Computed values

RbTlMo2O8 in P-3m1, no. 164 / r2SCAN / V/N: 19 Å^3/atom
Ba2YbCmO6 in Fm-3m, no. 225 / r2SCAN / V/N: 16 Å^3/atom
Ag4Au3 in C2/m, no. 12 / r2SCAN / V/N: 18 Å^3/atom
CaV3O8 in C2/m, no. 12 / r2SCAN+U / V/N: 13 Å^3/atom
Hf2VAuC in P4/mmm / r2SCAN / V/N: 16 Å^3/atom
ordered YSb0.2As0.8 in I4/m, no. 87 / r2SCAN+rVV10 / V/N: 25 Å^3/atom
Ta3Cr3N in Fd-3m, no. 227 / r2SCAN / V/N: 13 Å^3/atom
C8H2Cu2N12O in C2/c / r2SCAN+rVV10 / V/N: 13 Å^3/atom
Sc4AuZnC2 in P-6m2, no. 187 / r2SCAN / V/N: 17 Å^3/atom
Tb2RuOsP2O2 in P-4m2, no. 115 / r2SCAN / V/N: 16 Å^3/atom
Yb2Cu2In in P4/mbm / r2SCAN / V/N: 21 Å^3/atom
Fe2Pd8Ge in C2/m, no. 12 / r2SCAN / V/N: 15 Å^3/atom
NdTb3S6 in P21/m / r2SCAN / V/N: 24 Å^3/atom
CaY2Zn4Si4 in Immm, no. 71 / r2SCAN / V/N: 19 Å^3/atom
Cs2SrCaAs2 in P-4m2, no. 115 / r2SCAN+rVV10 / V/N: 38 Å^3/atom
La2PdO4 in P4/ncc, no. 130 / r2SCAN / V/N: 16 Å^3/atom; vs experimental value: La2PdO4 (I4/mmm): volume = 14.82 Å³/atom (diffraction)
TaIr3Ga2 in P4/mmm, no. 123 / r2SCAN / V/N: 14 Å^3/atom
Rh2Pt9Zn in P4/mmm, no. 123 / r2SCAN / V/N: 15 Å^3/atom
LaTiMnGe2 in I-4m2 / r2SCAN / V/N: 20 Å^3/atom
Cs4HTeCl in I4mm, no. 107 / r2SCAN+rVV10 / V/N: 43 Å^3/atom
Sc2Rh in Fddd, no. 70 / r2SCAN / V/N: 20 Å^3/atom
Tl2MnBr5 in P4/mmm, no. 123 / r2SCAN+U+rVV10 / V/N: 32 Å^3/atom
Hf4CoP in P4/mcc, no. 124 / r2SCAN / V/N: 18 Å^3/atom
AlNbBr8 in Cmcm, no. 63 / r2SCAN+rVV10 / V/N: 32 Å^3/atom
Hf2TiBi2 in Cmc2_1, no. 36 / r2SCAN / V/N: 23 Å^3/atom
SrCa2PuTe4 in P2/m, no. 10 / r2SCAN+rVV10 / V/N: 33 Å^3/atom
RhMoO4 in I4_1md, no. 109 / r2SCAN+U / V/N: 11 Å^3/atom
C12H8F12I2N2 in P-1 / r2SCAN+rVV10 / V/N: 12 Å^3/atom; vs experimental value: volume = 12.85 Å³/atom (90 K, diffraction)
Zr2Pt2GaSb in I-42d, no. 122 / r2SCAN / V/N: 21 Å^3/atom
CsLiPbCl6 in P312, no. 149 / r2SCAN+rVV10 / V/N: 32 Å^3/atom
La2Rh3PtSi4 in P-4m2 / r2SCAN / V/N: 18 Å^3/atom
RbK2Ag3Bi2 in R-3m / r2SCAN+rVV10 / V/N: 32 Å^3/atom